DFT results

compound; space group; system; functional; remark; result; expt.
rock salt GaN with Ti on 18.8% of the cation sites and compensating vacancies on 6.25% of the cation sites; -; stress-free, one quasi-random Ga36Ti9N48 cell; LDA; not checked against measurements; lattice constant a 4.189 Å; -
wurtzite GaN alloyed with Y at 25% of the cation sites; -; relaxed lattice parameters and positions (zero stress), one Ga36Y12N48 SQS, no configurational averaging; r2SCAN; not checked against measurements; "lattice constant a 3.348 Å; lattice constant c 5.282 Å"; -
wurtzite AlN alloyed with Sc at 41.7% of the cation sites; -; relaxed lattice parameters and positions (zero stress), one Al28Sc20N48 SQS, no configurational averaging; PBEsol; -; "lattice constant a 3.318 Å; lattice constant c 4.930 Å"; -
polar orthorhombic ZrO2 (space group Pca2_1) with 12.5% of the cations replaced by Gd and 6.25% of the anions replaced by F; -; relaxed lattice parameters and positions (zero stress), one Zr28Gd4O60F4 SQS, no configurational averaging; LDA; not checked against measurements; "lattice constant a 5.246 Å; lattice constant b 5.064 Å; lattice constant c 5.096 Å"; -
wurtzite GaN with Ca on 16.7% of the cation sites and Ta on 8.33% of the cation sites; -; stress-free, one quasi-random Ga36Ca8Ta4N48 cell; LDA; not checked against measurements; "lattice constant a 3.273 Å; lattice constant c 5.231 Å"; -
Ti-doped polar orthorhombic Hf0.5Zr0.5O2 (Pca2₁) with Ti on 6.25% of cation sites; -; relaxed lattice parameters and positions (zero stress), one Hf15Zr15Ti2O64 SQS, no configurational averaging; r²SCAN+rVV10; not checked against measurements; "lattice constant a 5.243 Å; lattice constant b 5.019 Å; lattice constant c 5.049 Å"; -
SrSnO3 crystallized in a perovskite lattice; -; Pnma structure fully optimized at 0 GPa, pseudocubic axes chosen so that a ≤ b ≤ c; LDA; this method missed its lab check; "lattice constant a 4.000 Å; lattice constant b 4.009 Å; lattice constant c 4.009 Å; volume per formula unit 64.28 Å³"; -
wurtzite Al0.67Sc0.33N with Y on 16.7% of the cation sites; -; (0001) film at +3% biaxial strain, one quasi-random Al24Sc16Y8N48 cell; r2SCAN; not checked against measurements; "lattice constant a 3.506 Å; lattice constant c 4.801 Å"; -
wz-GaN with Hf and compensating vacancies on 6.25% and 2.08% of the cation lattice sites, respectively; -; relaxed lattice parameters and positions (zero stress), one Ga44Hf3N48 SQS, no configurational averaging; LDA; not checked against measurements; "lattice constant a 3.180 Å; lattice constant c 5.154 Å"; -
anatase-phase TiO2/GeO2 superlattice with (001) interfaces; -; repeat unit of 3 then 1 cation planes, zero applied stress, space group P-4m2, ideal anatase parent-cell axes, a ≤ b; LDA; not checked against measurements; "lattice constant a 3.700 Å; lattice constant b 3.700 Å; lattice constant c 9.582 Å; volume per formula unit 32.79 Å³"; -
yttrium-doped zinc blende GaN, 41.7 at.% on the cation sublattice; -; relaxed lattice parameters and positions (zero stress), one Ga28Y20N48 SQS, no configurational averaging; PBEsol; not checked against measurements; lattice constant a 4.795 Å; -
Pca2₁ HfO2 with 18.8% Cr on cation sites, compensated by vacancies on 4.69% of O sites; -; relaxed lattice parameters and positions (zero stress), one Hf26Cr6O61 SQS, no configurational averaging; r²SCAN+rVV10; not checked against measurements; "lattice constant a 5.176 Å; lattice constant b 4.998 Å; lattice constant c 5.021 Å"; -
Pca2₁ ZrO2 with 6.25% Al on cation sites, compensated by vacancies on 1.56% of O sites; -; (001) growth plane, -2% biaxial strain, disorder represented by a single quasi-random Zr30Al2O63 supercell; LDA; not checked against measurements; "lattice constant a 5.086 Å; lattice constant b 4.900 Å; lattice constant c 5.087 Å"; -
CaZn2Ge2; I4/mmm; -; r2SCAN; -; "lattice constant a 4.253 Å; lattice constant c 10.597 Å"; a = 4.21, c = 10.85 Å (ThCr2Si2 type)
wurtzite AlN with Li on 2.08% of the cation sites and Hf on 4.17% of the cation sites; -; stress-free, one quasi-random Al45Hf2LiN48 cell; HSE06; not checked against measurements; "lattice constant a 3.131 Å; lattice constant c 4.977 Å"; -
Zr2Al; I4/mcm; -; r2SCAN; -; "lattice constant a 6.831 Å; lattice constant c 5.409 Å"; a = 6.854, c = 5.501 Å (powder, X-ray diffraction)